Calculated properties

compound  space group  case  observed  functional  remark  result
AlB4N3P2  Cm  neutral N vacancy (site 2 of 3), 30-atom cell, from the pure elements  -  PBEsol  -  formation enthalpy 4.13 eV
Hg4ZnSe5  R3m  (11-20) surface, 6.5 Å film  -  revTPSS  doubtful: it includes the strain energy of another functional's geometry  surface energy γ 0.16 J/m²
ScSbSe2Te  R3m  -  -  rev-vdW-DF2  -  formation enthalpy -0.94 eV per atom
InAl2Sb3 (11-20)  P3m1  thickness t = 9.0 Å  -  HSE06@PBE  -  EA 3.72 eV
PbHgS2  R3m  -  -  PBEsol  -  calculated widest DOS gap near the Fermi level E_F 0.769 eV; calculated E_gap (HOMO-LUMO) 0.769 eV
Mo4SSe5Te2  Pm  neutral S on the Te site (site 1 of 2), 24-site supercell  -  PBE+D3(BJ)  -  mean outward displacement of first-shell atoms from the defect site -0.051 Å; greatest distance moved by any host atom 0.054 Å
CdZnNF  P3m1  -  -  SevenNet-0 (machine-learned potential)  -  mean atomic volume 16.5 Å³/atom
BaSrHfTiO6  I-4  -  -  PBEsol  -  maximum phonon frequency at Γ (simulation cell) 807.3 cm-1
BiYO2Te (100)  I4mm  thickness t = 7.8 Å  -  LDA  -  ionization potential 4.15 eV
Cs4NaLiGa2Cl12  R3m  -  -  PBE  -  formation enthalpy -1.85 eV per atom
ordered In0.5Ga0.5Se  R3m  -  -  PBE+D3(BJ)  without LO-TO splitting  ω_max(Γ) 263 cm-1
RuNiSi2 (100)  Pmn21  thickness t = 6.0 Å  -  r2SCAN  -  average nearest-neighbor distance ⟨d_NN⟩ 2.283 Å; film thickness (nucleus to nucleus) 4.367 Å; min. internuclear distance 2.237 Å
MnBi (10-10)  P63/mmc  thickness t = 3.7 Å  -  PBE  -  density of electronic states g(E) within roughly 0.2 eV on either side of the Fermi level 0.492 states/eV per atom; spin polarization near E_F -45.66 %; maximum local spin moment 3.618 μ_B
ordered Si0.5Ge0.5O2  P21  -  -  LDA  -  formation enthalpy -2.34 eV per atom
rock-salt ZrN  -  neutral Zr monovacancy, 32-atom simulation cell, Zr-rich chemical potentials  -  PET-MAD-S 1.6 (machine-learned potential)  -  formation enthalpy 2.92 eV
ordered GaTe0.5Se0.5  -  Sb substituting for Te in a sheet, +0.5% in-plane biaxial strain, 11.1% Sb doping  -  PBE  doubtful  E_vac − E_F 5.58 eV
ordered Ba0.75Ca0.25H2  Pm-3m  neutral Ca on the Ba site, supercell size: 48 atoms, reference: pure elements  -  PBE  -  formation enthalpy 0.07 eV
ordered Sn0.2Si0.8C  R3m  -  -  HSE06@PBE  -  calculated widest DOS gap near the Fermi level E_F 1.613 eV; calculated E_gap (HOMO-LUMO) 1.613 eV
CuGaAl  F-43m  neutral Cu monovacancy, supercell size: 24 atoms, reference: pure elements  -  PBE+D3  doubtful: it includes the strain energy of another functional's geometry  formation enthalpy 1.16 eV
Sn2SSe  Pmn21  (100) surface, 8.2 Å film  -  PBE  -  calculated bandgap 0.94 eV
YSc2InN4 (100)  I4/mmm  thickness t = 7.0 Å  -  r2SCAN  -  surface energy γ 1.12 J/m²
CoWP (100)  Pnma  thickness t = 5.8 Å  -  PBE  -  surface energy γ 2.83 J/m²
ordered Hf0.5Zr0.5O2 (100)  P21  thickness t = 15.1 Å  -  HSE06@PBE  -  ionization potential 8.24 eV
CdZrNi2In  Cmmm  -  -  PBEsol  -  calculated density 8.715 g/cm³; average nearest-neighbor distance ⟨d_NN⟩ 2.572 Å; cell parameter a 9.535 Å; unit-cell parameter b 9.838 Å; lattice parameter c 3.541 Å; average distance d_avg from Cd to the 6 nearest atoms 2.714 Å
NbP (110)  I41md  thickness t = 8.2 Å  -  r2SCAN  -  EA 3.86 eV
VFe  R-3m  -  VFe (Pm-3m): volume 12.32 Å³/atom (diffraction)  PET-OMat-S (machine-learned potential)  -  mean atomic volume 11.9 Å³/atom
beta-HgS (110)  -  thickness t = 12.5 Å  -  PBEsol  -  average nearest-neighbor distance ⟨d_NN⟩ 2.496 Å; film thickness (nucleus to nucleus) 10.77 Å; min. internuclear distance 2.480 Å
CuAl3 (010)  C2/m  thickness t = 4.2 Å  -  PET-MAD-S 1.6 (machine-learned potential)  -  surface energy γ 1.27 J/m²
Ge7Si  C2/m  -  -  PBE  -  calculated widest DOS gap near the Fermi level E_F 0.210 eV; calculated E_gap (HOMO-LUMO) 0.210 eV
α-Ga2O3 (0001)  R-3c  thickness t = 9.0 Å  Ga2O3 (C2/m): electron affinity 4 eV  PBE  -  EA 4.14 eV
Fe3Co2Ni  Cmmm  (010) surface, 5.8 Å film  -  PBE  -  net magnetization 2.10 Bohr magnetons per atom
Hf2GaSb3  P-4m2  -  -  PBE  -  density of electronic states g(E) within roughly 0.4 eV on either side of the Fermi level 0.358 states/eV per atom